Simulation summary

formula & space group & method & result & lab value \\
\hline
Ba2CrO4 & I4/mmm & SevenNet-l3i5 (machine-learned potential) & G_Hill 34.10 GPa; modulus of elasticity (Hill average) 88.88 GPa; elastic tensor component C11 111.7 GPa; elastic tensor component C12 86.54 GPa; elastic tensor component C13 44.52 GPa; elastic tensor component C33 110.2 GPa & - \\
Hf2IrPtCu2Al2 & P-4m2, tetragonal & PET-MAD-S 1.6 (machine-learned potential) & G_Hill 38.21 GPa; modulus of elasticity (Hill average) 106.2 GPa; elastic tensor component C11 216.9 GPa; elastic tensor component C12 122.8 GPa; elastic tensor component C13 142.4 GPa; elastic tensor component C33 195.8 GPa & - \\
Li3YAs2 & P-3m1 & PET-MAD-S 1.6 (machine-learned potential) & G_Hill 43.78 GPa; modulus of elasticity (Hill average) 104.1 GPa; elastic tensor component C11 124.0 GPa; elastic tensor component C12 27.48 GPa; elastic tensor component C13 21.82 GPa; elastic tensor component C33 113.0 GPa & - \\
titanium niobium molybdenum nitride (Ti2NbMoN4) & P-6m2, hexagonal & PET-OMAD-S (machine-learned potential) & G_Hill 174.8 GPa; modulus of elasticity (Hill average) 437.4 GPa; elastic tensor component C11 502.4 GPa; elastic tensor component C12 145.1 GPa; elastic tensor component C13 189.2 GPa; elastic tensor component C33 605.6 GPa & - \\
yttrium lead oxide (Y5Pb2O12) & C2/m, monoclinic & MACE-MPA-0 (machine-learned potential) & G_Hill 48.45 GPa; modulus of elasticity (Hill average) 129.5 GPa; ν_VRH 0.336; isotropic aggregate V_P 5.623 km s⁻¹; polycrystalline shear wave velocity 2.794 km s⁻¹; elastic Debye temperature θ_D 380.2 K & - \\
tantalum molybdenum nitride (TaMoN2) & P321, trigonal & PET-OMAD-S (machine-learned potential) & G_Hill 119.8 GPa; modulus of elasticity (Hill average) 318.4 GPa; elastic tensor component C11 432.5 GPa; elastic tensor component C12 286.6 GPa; elastic tensor component C13 186.6 GPa; elastic tensor component C33 612.6 GPa & - \\
YAlCO & R-3m & MACE-MPA-0 (machine-learned potential) & G_Hill 90.07 GPa; modulus of elasticity (Hill average) 226.6 GPa; elastic tensor component C11 278.4 GPa; elastic tensor component C12 97.97 GPa; elastic tensor component C13 96.65 GPa; elastic tensor component C33 263.3 GPa & - \\
B3N2P & I-4m2 & GGA-PBEsol & G_Hill 253.1 GPa; modulus of elasticity (Hill average) 581.1 GPa; elastic tensor component C11 614.0 GPa; elastic tensor component C12 51.84 GPa; elastic tensor component C13 144.3 GPa & - \\
ScIrGa & P-6m2 & PET-MAD-S 1.6 (machine-learned potential) & G_Hill 49.96 GPa; modulus of elasticity (Hill average) 133.8 GPa; elastic tensor component C11 261.3 GPa; elastic tensor component C12 164.1 GPa; elastic tensor component C13 70.01 GPa; elastic tensor component C33 177.2 GPa & - \\
Fe2NiPd & Cmmm & PET-OMat-S (machine-learned potential) & G_Hill 83.35 GPa; modulus of elasticity (Hill average) 213.1 GPa; ν_VRH 0.279; isotropic aggregate V_P 5.453 km s⁻¹; polycrystalline shear wave velocity 3.022 km s⁻¹; elastic Debye temperature θ_D 430.8 K & - \\
ordered Na2Se0.75S0.25 & Pm-3m, cubic & PET-OMat-S (machine-learned potential) & G_Hill 13.10 GPa; modulus of elasticity (Hill average) 32.81 GPa; ω_max(Γ) of the simulation cell 219.4 1/cm; ΔE_mix vs. Fm-3m Na2Se and Fm-3m Na2S 3.000 meV atom⁻¹; ν_VRH 0.252; isotropic aggregate V_P 4.044 km s⁻¹ & - \\
Ag3Cu2 intermetallic & C2/m, monoclinic & EAM (force field) & G_Hill 32.72 GPa; modulus of elasticity (Hill average) 89.87 GPa; ω_max(Γ) of the simulation cell 182.7 1/cm; ν_VRH 0.373; isotropic aggregate V_P 4.080 km s⁻¹; polycrystalline shear wave velocity 1.834 km s⁻¹ & - \\
CsKSe & P42/mmc & PET-OMat-S (machine-learned potential) & G_Hill 3.93 GPa; modulus of elasticity (Hill average) 10.78 GPa; elastic tensor component C11 21.30 GPa; elastic tensor component C12 12.25 GPa; elastic tensor component C13 8.49 GPa; elastic tensor component C33 24.06 GPa & - \\
rubidium potassium silver oxide (RbK2AgO2) & I4/mmm, tetragonal & PET-OMat-S (machine-learned potential) & G_Hill 5.40 GPa; modulus of elasticity (Hill average) 15.23 GPa; elastic tensor component C11 48.77 GPa; elastic tensor component C12 10.57 GPa; elastic tensor component C13 18.85 GPa; elastic tensor component C33 60.61 GPa & - \\
rutile magnesium difluoride & - & r²SCAN & G_Hill 56.88 GPa; modulus of elasticity (Hill average) 145.6 GPa; elastic tensor component C11 150.1 GPa; elastic tensor component C12 101.0 GPa; elastic tensor component C13 68.74 GPa & shear modulus = 53.9 GPa, Young's modulus = 114 GPa (polycrystal), C11 = 137 GPa (tetragonal, single crystal, 298 K), C12 = 90.03 GPa (single crystal, 300 K), C13 = 61.5 GPa (tetragonal, single crystal, 298 K) \\
Nd3SiN & Pm-3m, cubic & MACE-MPA-0 (machine-learned potential) & G_Hill 42.36 GPa; modulus of elasticity (Hill average) 109.5 GPa; elastic tensor component C11 167.2 GPa; elastic tensor component C12 48.26 GPa; elastic tensor component C44 33.67 GPa; ν_VRH 0.292 & - \\
cadmium zinc aluminum oxide (CdZnAl4O8) & R3m, rhombohedral & PET-MAD-S 1.6 (machine-learned potential) & G_Hill 73.93 GPa; modulus of elasticity (Hill average) 196.4 GPa; elastic tensor component C11 307.0 GPa; elastic tensor component C12 128.1 GPa; elastic tensor component C13 126.2 GPa; elastic tensor component C33 346.3 GPa & - \\
tungsten telluride (W3Te4) & P6_3/m, hexagonal & PET-MAD-S 1.6 (machine-learned potential) & G_Hill 40.09 GPa; modulus of elasticity (Hill average) 98.72 GPa; elastic tensor component C11 109.8 GPa; elastic tensor component C12 41.80 GPa; elastic tensor component C13 26.61 GPa; elastic tensor component C33 142.4 GPa & - \\
HfTiMnPd intermetallic & P4mm, tetragonal & MACE-MPA-0 (machine-learned potential) & G_Hill 38.26 GPa; modulus of elasticity (Hill average) 103.6 GPa; elastic tensor component C11 232.1 GPa; elastic tensor component C12 68.95 GPa; elastic tensor component C13 110.4 GPa; elastic tensor component C33 108.0 GPa & - \\
Sr2Pd & Fm-3m & N12 & G_Hill 9.07 GPa; modulus of elasticity (Hill average) 24.43 GPa; elastic tensor component C11 63.87 GPa; elastic tensor component C12 7.98 GPa; elastic tensor component C44 3.24 GPa; ν_VRH 0.347 & - \\
Na3LiSr2O4 & Cm & GGA-PBEsol & G_Hill 40.04 GPa; modulus of elasticity (Hill average) 99.14 GPa; ω_max(Γ) of the simulation cell 465.4 1/cm; ΔE_mix vs. P-3m1 Na2SrO2 and P-3m1 Li2SrO2 20.01 meV atom⁻¹; ν_VRH 0.238; isotropic aggregate V_P 5.674 km s⁻¹ & - \\
N4I3BrCl4 & P-1, triclinic & PET-OMat-S+D3(BJ) (machine-learned potential) & G_Hill 2.71 GPa; modulus of elasticity (Hill average) 6.89 GPa; ω_max(Γ) of the simulation cell 2423 1/cm; ΔE_mix vs. P-1 NBrCl and P-1 NICl 0.860 meV atom⁻¹; ν_VRH 0.273 & - \\
indium gallium aluminum arsenide (InGaAl3As5) & Imm2, orthorhombic & PET-MAD-S 1.6 (machine-learned potential) & G_Hill 36.57 GPa; modulus of elasticity (Hill average) 92.44 GPa; ν_VRH 0.264; theoretical Vickers hardness (H_v, empirical model) 5.522 GPa; isotropic aggregate V_P 5.066 km s⁻¹; polycrystalline shear wave velocity 2.869 km s⁻¹ & - \\
KCdSbBrF5 & P1 & GGA-PBEsol & G_Hill 4.54 GPa; modulus of elasticity (Hill average) 12.40 GPa; ν_VRH 0.366; isotropic aggregate V_P 2.396 km s⁻¹; polycrystalline shear wave velocity 1.101 km s⁻¹ & - \\
SiSe2 & I-42d & GGA-PBEsol & G_Hill 15.33 GPa; modulus of elasticity (Hill average) 37.58 GPa; elastic tensor component C11 45.59 GPa; elastic tensor component C12 -1.91 GPa; elastic tensor component C13 22.39 GPa; elastic tensor component C33 38.07 GPa & - \\
lithium cobalt tin sulfide (Li2CoSnS4) & I-42m, tetragonal & PET-OMat-S (machine-learned potential) & G_Hill 20.50 GPa; modulus of elasticity (Hill average) 53.49 GPa; elastic tensor component C11 67.64 GPa; elastic tensor component C12 42.04 GPa; elastic tensor component C13 34.80 GPa; elastic tensor component C33 56.23 GPa & - \\
bismuth aluminum telluride (BiAlTe3) & P2_1/m, monoclinic & PET-OMAD-S (machine-learned potential) & G_Hill 16.25 GPa; modulus of elasticity (Hill average) 41.75 GPa; ν_VRH 0.285; isotropic aggregate V_P 2.843 km s⁻¹; polycrystalline shear wave velocity 1.559 km s⁻¹; elastic Debye temperature θ_D 165.2 K & - \\
Co3PtNi2 intermetallic & P3m1, trigonal & PET-OMat-S (machine-learned potential) & G_Hill 101.4 GPa; modulus of elasticity (Hill average) 258.6 GPa; elastic tensor component C11 366.8 GPa; elastic tensor component C12 131.6 GPa; elastic tensor component C13 94.42 GPa; elastic tensor component C33 358.0 GPa & - \\
NiCu3Al2 & P-3m1 & PET-OMat-S (machine-learned potential) & G_Hill 49.36 GPa; modulus of elasticity (Hill average) 131.4 GPa; elastic tensor component C11 186.9 GPa; elastic tensor component C12 105.4 GPa; elastic tensor component C13 81.53 GPa; elastic tensor component C33 258.0 GPa & - \\
NbNi4Al5 intermetallic & P4/mmm, tetragonal & MACE-MPA-0 (machine-learned potential) & G_Hill 77.30 GPa; modulus of elasticity (Hill average) 201.8 GPa; elastic tensor component C11 226.2 GPa; elastic tensor component C12 135.0 GPa; elastic tensor component C13 147.5 GPa; elastic tensor component C33 241.8 GPa & - \\
Sr3Zn3Bi2AsH3 & R3, rhombohedral & PET-OMAD-S (machine-learned potential) & G_Hill 25.83 GPa; modulus of elasticity (Hill average) 64.82 GPa; ω_max(Γ) of the simulation cell 1240 1/cm; ΔE_mix vs. P3m1 SrZnBiH and P3m1 SrZnAsH 7.437 meV atom⁻¹; ν_VRH 0.255; isotropic aggregate V_P 3.493 km s⁻¹ & - \\
Hf2GeSb3 & P-4m2, tetragonal & PET-OMat-S (machine-learned potential) & G_Hill 52.86 GPa; modulus of elasticity (Hill average) 133.0 GPa; elastic tensor component C11 136.9 GPa; elastic tensor component C12 84.71 GPa; elastic tensor component C13 48.41 GPa; elastic tensor component C33 187.3 GPa & - \\